When CdHgZn4S2Te4 [C222] is calculated with DFT-LDA (remark: doubtful: the gap is so narrow that the bands may be inverted), the hole conductivity effective mass (directional harmonic mean) is 0.090 m₀. We ran SevenNet-l3i5 (machine-learned potential) on the Ni-Au-Cu-Sn compound Ni4AuCuSn2 [Amm2] (remark: without LO-TO splitting) and found that its highest optical phonon frequency at Γ is 220 cm⁻¹. We ran HSE06 hybrid DFT on the Fe-Pd compound Fe2Pd [Cmmm] (remark: doubtful: the run may have ended in a false, metastable or unconverged electronic or spin state) and found that its wavenumber of the lowest-lying optical phonon at the Brillouin zone centre (negative if imaginary) is -487.2 cm⁻¹. When Al7P4Sb3 [R3m] (with the lattice vectors of Ga7P4Sb3) is calculated with BEEF-vdW, the calculated E_g is 0.42 eV. When Mo2SiGe [Cmmm] (with the lattice vectors of Ti2SiGe) is calculated with LDA (VWN), the electronic density of states near the Fermi level (within about 0.2 eV) is 0.961 states/eV per atom and the mean Fermi speed is 4.289 10⁵ m/s. We ran r2SCAN meta-GGA on 2H-silicon carbide [P6_3mc] (biaxial ε_∥ = -0.75%, (11-20) plane) and found that its wavenumber of the lowest-lying optical phonon at the Brillouin zone centre (negative if imaginary) is 270.5 cm⁻¹, its direction-averaged lattice contribution to the thermal conductivity at room temperature is 515.7 W/m-K, its lattice thermal conductivity perpendicular to the c axis at room temperature is 536.8 W/m-K, its κ_L,c(300 K) is 473.5 W/m-K and its κ_l,avg (300 K, no isotope scattering) is 586.1 W/m-K. Experiment gives SiC (6H, P63mc) a thermal conductivity of 4.9 W/(cm K) (single crystal, in the basal plane, 300 K, n-type, N impurity 1e17 per cm3, longitudinal heat flow). Experiment gives unstrained SiC (4H, P63mc) a thermal conductivity of 4.9 W/(cm K) (298 K, high purity). Experiment gives unstrained SiC (6H, P63mc) a thermal conductivity of 273 W/(m K) (single crystal, along c, 300 K, semi-insulating). We ran r²SCAN+rVV10 on Ga2SnPbSe2 [R3m] (remark: doubtful: the cells may differ in a second way, such as a distortion that only some of them made, so their differences needn't come from the stated change) and found that its volume is 26.0 A^3/atom. We ran LDA (VWN) on K5H4Cl [Immm] and found that its calculated E_g is 3.26 eV. We ran DFT-LDA on the Ni-Au-Ag-In compound NiAuAgIn2 [P3m1] and found that its volume is 18.1 A^3/atom. We ran OFR2 on Mo [Im-3m] (+1.6% biaxial strain in the (111) plane, other dimensions held) and found that its electronic density of states near the Fermi level (within about 0.2 eV) is 0.616 states/eV per atom, its mean Fermi speed is 7.793 10⁵ m/s, its Drude plasma energy ħω_p averaged over directions is 8.335 eV, its Drude plasma frequency for light polarized in the basal plane is 8.340 eV, its free-carrier plasma energy in the c direction is 8.324 eV and its product of resistivity and electron mean free path, averaged over directions is 6.303 10⁻¹⁶ Ω m². Experimentally, Mo (Im-3m) has a product of resistivity and mean free path of 7.7 10⁻¹⁶ Ω m² (film, 295 K, by Fuchs' model, Fuchs-Sondheimer fit of resistivity against thickness). Experimentally, unstrained Mo (Im-3m) has a plasma energy of 7.5 eV, a plasma energy of 7.46 eV (Drude fit by eye to infrared optical constants) and a plasma energy of 7.46 eV (by Drude fit to optical constants). When the strontium magnesium titanium oxide SrMg2Ti2O7 [Imm2] is calculated with rigid-ion Morse (force field) (remark: doubtful), the volume is 11.2 A^3/atom. We ran DFT (PBEsol) on Mg5S2Te3 [I-4m2] and found that its volume is 28.4 A^3/atom.